Task: estimate the EAM (force field) result for Mo7Ag (P4/mmm, No. 123).
Answer: volume 16 Å³ per atom

Task: estimate the r2SCAN result for barium monoxide (P63/mmc, No. 194).
Answer: volume 25 Å³ per atom

Q: What does SG4 give for Ba2CuAgCd2S5 (Cm)?
A: The volume is 22 Å³ per atom.

Q: What does r2SCAN+rVV10 give for NbCu5 (F-43m, No. 216) (at 6 GPa)?
A: The volume is 12 Å³ per atom.

Q: What does PBEsol give for La2PdAgGe2 (P-6m2)?
A: The volume is 23 Å³ per atom.

As measured, Ba2Ge (Pnma) has a volume of 38.42 Å³/atom (diffraction).
Q: What does PBEsol give for Ba2Ge (Fm-3m, No. 225)?
A: The volume is 40 Å³ per atom.

Experimentally, unstrained Co2Si (Pnma) has a volume of 10.89 Å³/atom (diffraction).
Q: What does r2SCAN+rVV10 give for dicobalt silicide (Fm-3m, No. 225) (+2% biaxial strain in the (001) plane)?
A: The volume is 12 Å³ per atom.

Task: estimate the PET-OMat-S (machine-learned potential) result for Ce2N2Se (P-3m1, No. 164) (-3% biaxial strain in the (0001) plane).
Answer: volume 18 Å³ per atom

Task: estimate the LDA result for Sn4S5 (I4/m, No. 87).
Answer: volume 24 Å³ per atom

Task: estimate the SevenNet-0 (machine-learned potential) result for ordered In0.5Al0.5N (R3m, No. 160).
Answer: volume 13 Å³ per atom

Q: What does PBEsol give for VMn3In2C2 (P3m1)?
A: The volume is 12 Å³ per atom.

Task: estimate the HSE06 result for InAl5AsSb5 (P3m1) (at 6 GPa).
Answer: volume 27 Å³ per atom

Q: What does rVV10 give for ZnWS4 (C2/c, No. 15)?
A: The volume is 22 Å³ per atom.

Q: What does r2SCAN give for RhCu2Al (P4mm)?
A: The volume is 13 Å³ per atom.

Task: estimate the HSE06 result for CoCu5 (P4/mmm).
Answer: volume 12 Å³ per atom

Q: What does rSCAN give for TiGe3C4 (P3m1, No. 156)?
A: The volume is 12 Å³ per atom.

Task: estimate the r2SCAN result for Hf2CS (R3m, No. 160).
Answer: volume 15 Å³ per atom

Task: estimate the PBEsol result for BeZn3SeTe2S (Pmm2, No. 25).
Answer: volume 23 Å³ per atom

Q: What does HSE06 give for ZnTl2SnAs4 (I-42m, No. 121)?
A: The volume is 28 Å³ per atom.

Q: What does r2SCAN+rVV10 give for Pt3Cd (P-6m2, No. 187)?
A: The volume is 16 Å³ per atom.

Task: estimate the MACE-MPA-0 (machine-learned potential) result for ZrVCo (Imma, No. 74).
Answer: volume 15 Å³ per atom

Q: What does SCAN give for Na2BaSiTe4 (I-42m, No. 121)?
A: The volume is 35 Å³ per atom.

Task: estimate the LAK result for Sr2MgSe3 (Immm, No. 71).
Answer: volume 28 Å³ per atom

Q: What does PBEsol give for SrRhSn (P4/nmm)?
A: The volume is 25 Å³ per atom.